DFT results

Task: estimate the MACE-MPA-0 (machine-learned potential) result for MoWAl (No. 42) (remark: without LO-TO splitting).
Answer: ω_max(Γ) 291 cm⁻¹

Task: estimate the PBEsol+DMFT result for hcp Co.
Answer: largest local d moment surviving at long times in the paramagnet 0.643 μB, largest instantaneous d-shell moment m_inst 1.583 μB and quasiparticle mass enhancement factor m*/mb 2.006

Q: What does r2SCAN give for SnGe2Si3N8 (R-3m)?
A: The electron band mass is 0.28 m₀.

Task: estimate the mBEEF result for Y3PdMg2 (No. 123).
Answer: density of states within about 0.2 eV of the Fermi energy 0.824 states/eV per atom

Task: estimate the r²SCAN+D3(BJ)-ATM result for Ba2RuAlO6 (No. 225) (remark: not the ground state).
Answer: net magnetic moment μ 0.30 μB/atom

Task: estimate the HISS result for Be4Te3Se (No. 38) (+3% biaxial strain in (010), no Poisson relaxation).
Answer: calculated minimum direct band gap 2.826 eV, elastic strain energy 17.16 meV atom⁻¹ and ⟨σ∥⟩ (tension positive) 3.940 GPa

Task: estimate the r²SCAN+rVV10 result for BaPb3SbSe2Br (No. 71) (remark: doubtful: it includes the strain energy of another functional's geometry).
Answer: ΔEf -0.91 eV per atom

Q: What does GAM give for Ti2RuCu (No. 123)?
A: The ΔEf is -0.27 eV per atom.

Task: estimate the TM result for ZrTi2SSe5 (P3m1).
Answer: calculated E_gap 0.00 eV

Q: What does r2SCAN give for GeSn6C (No. 156) ((0001)-plane biaxial strain: -1.2%) (remark: without LO-TO splitting)?
A: The ω_max(Γ) is 516 cm⁻¹.

Q: What does PET-MAD-S 1.6 (machine-learned potential) give for GaAlPN (No. 25) (remark: without LO-TO splitting)?
A: The ω_max(Γ) is 576 cm⁻¹.

Q: What does PET-OMAD-S (machine-learned potential) give for chalcopyrite MgSiP2 (pressurized to 1.5 GPa)?
A: The mean atomic volume is 20.3 Å³/atom.
Experiment gives MgSiP2 (I-42d) at ambient pressure a volume of 20.65 Å³/atom (diffraction).

Task: estimate the LDA result for TiCuSiP (No. 129).
Answer: mean atomic volume 13.0 Å³/atom

Task: estimate the HSE06 result for KNa2VO8 (No. 121) (remark: doubtful: it includes the strain energy of another functional's geometry).
Answer: enthalpy of mixing ΔH_mix from the I-42m end members K3VO8 and Na3VO8 14.52 meV atom⁻¹

Task: estimate the LDA result for ScInSb2Se6 (No. 160).
Answer: softest optical mode frequency at q = 0 (negative if unstable) 17.69 cm⁻¹

Task: estimate the PET-MAD-S 1.6 (machine-learned potential) result for HfNF (R-3m) (remark: without LO-TO splitting).
Answer: ω_max(Γ) 624 cm⁻¹

Q: What does r2SCAN give for HgIn4Sb4Se (No. 160)?
A: The mass per unit volume is 5.948 g/cc, the mean distance to the closest neighbouring atom is 2.768 angstrom, the lattice constant a is 4.608 angstrom, the unit-cell edge length c is 55.83 angstrom and the mean distance d_avg of the 4 nearest atoms from the Sb site is 2.822 angstrom.

Task: estimate the PET-MAD-S 1.6 (machine-learned potential) result for In6N2P2SbAs (No. 1).
Answer: elastic-constant Debye temperature TD 274.3 K

Task: estimate the rev-vdW-DF2 result for NaAg3TiS4 (No. 215).
Answer: ΔEf -0.77 eV per atom

Task: estimate the RPA@r²SCAN result for ZrNi2P2 (No. 139).
Answer: ΔEf -0.82 eV per atom

Task: estimate the PBEsol result for Y2RuFeZn (No. 44).
Answer: net magnetic moment μ 0.30 μB/atom

Q: What does SevenNet-l3i5 (machine-learned potential) give for Ca2Pd3As (No. 166) (remark: without LO-TO splitting)?
A: The ω_max(Γ) is 228 cm⁻¹.

Task: estimate the PET-OMAD-S (machine-learned potential) result for MgGeN2 (No. 166) (-0.5% axial strain in the [11-20] direction).
Answer: mean atomic volume 9.4 Å³/atom

Task: estimate the PBEsol result for EuC2 (No. 139) ((001)-plane biaxial strain: +2%).
Answer: net magnetic moment μ 2.25 μB/atom
In the lab, unstrained EuC2 (C2/c) shows a saturation moment per atom of 2.233 μB (ceramic, 2.5 K, vibrating sample magnetometry up to 14 T).

Task: estimate the LDA result for GeSe2 (No. 140).
Answer: mean atomic volume 21.5 Å³/atom

Task: estimate the TPSS result for MnRh2Al3 (No. 123) (+3% biaxial strain in (110), no Poisson relaxation).
Answer: density of states within about 0.2 eV of the Fermi energy 0.327 states/eV per atom, spin polarisation of the electronic states near the Fermi level -7.40 % and maximum atom-resolved spin moment 2.666 μB

Q: What does OFR2 give for GaAl3P3N (No. 25)?
A: The mean atomic volume is 17.2 Å³/atom.

Q: What does r²SCAN+SOC give for Ba2Lu2O5 (No. 123) (pressurized to 8 GPa)?
A: The mean atomic volume is 16.0 Å³/atom.

Task: estimate the r2SCAN result for B6AlP5As2 (No. 160).
Answer: ΔEf -0.26 eV per atom

Q: What does HSE06 give for SrGeP2 (I-42d)?
A: The mean atomic volume is 24.3 Å³/atom.

Q: What does r2SCAN give for Ba2SnTe3 (P-3m1)?
A: The mean atomic volume is 40.2 Å³/atom.

Q: What does LDA give for cubic BaFeO3?
A: The net magnetic moment μ is 0.69 μB/atom.
Measurements on it find a saturation moment per atom of 0.7 μB (cubic perovskite, powder, in a saturating field, magnetisation).